formula, symmetry, case, functional, remark, result, measured
iron diboride (FeB2), "Pnma, No. 62", -, HSE06, -, calculated band gap 1.17 eV, -
W2TeSe3, "P3m1, No. 156", -, derived from the RPA on the volume (on r²SCAN's orbitals), -, density by the RPA 9.30 g/cm³, -
lithium tetracyanoborate (LiBC4N4), "P-43m, No. 215", (110) slab, r2SCAN, -, ionization energy 9.59 eV, -
ditellurium pentoxide (Te2O5), "P21, No. 4", (102) slab, r2SCAN, -, surface energy 0.75 J/m2, -
Nb5Se2, I4/mmm, -, optB86b-vdW, -, energy of formation -0.45 eV/atom, -
Na2AgP, "Cmcm, No. 63", -, AFQMC on the volume (with the RPA's size correction), -, bulk modulus by AFQMC 33.8 GPa; volume by AFQMC 21.42 Å³ per atom; correction by AFQMC to the volume -0.2 %, -
Y4Si3, "I-43d, No. 220", (321) slab, r2SCAN, -, surface energy 1.33 J/m2, -
hexagonal cadmium telluride, "P63mc, No. 186", -, "a learned potential, at 300 K with vibrations, on a structure that the potential relaxed and DFT didn't", -, volume at 300 K with vibrations by a learned potential 34.03 Å³ per atom, CdTe (F-43m): volume = 34.01 Å³/atom (diffraction)
NaLiZnTe2, I-4m2, -, r²SCAN+rVV10, -, net moment 0.00 μB/atom, -
Li4Sr3P4, "Immm, No. 71", (110) slab, r²SCAN+rVV10, -, surface energy 0.89 J/m2, -
CsSnSbTe3, "P21/m, No. 11", -, the Wannier-Mott model (on r²SCAN's masses and permittivity), by the Wannier-Mott model, calculated binding energy of the exciton that the optical gap counts 0.03 eV, -
MnIr3, "P63/mmc, No. 194", -, r2SCAN, -, bulk modulus 281 GPa, -
Sb4As2Se3, C2/m, -, optB86b-vdW, -, volume 27.5 Å³/atom, -
CaZnSn, "P63mc, No. 186", -, r2SCAN, -, density 5.26 g/cm³; energy above competing phases -55 meV/atom; cohesive energy 2.86 eV/atom; states at Fermi level 0.09 per eV per atom, -
PaCF, "R-3m, No. 166", -, r2SCAN, -, net moment 0.00 μB/atom, -
Cu2Mn3O8, "C2/m, No. 12", -, r2SCAN, -, net moment 0.00 μB/atom, -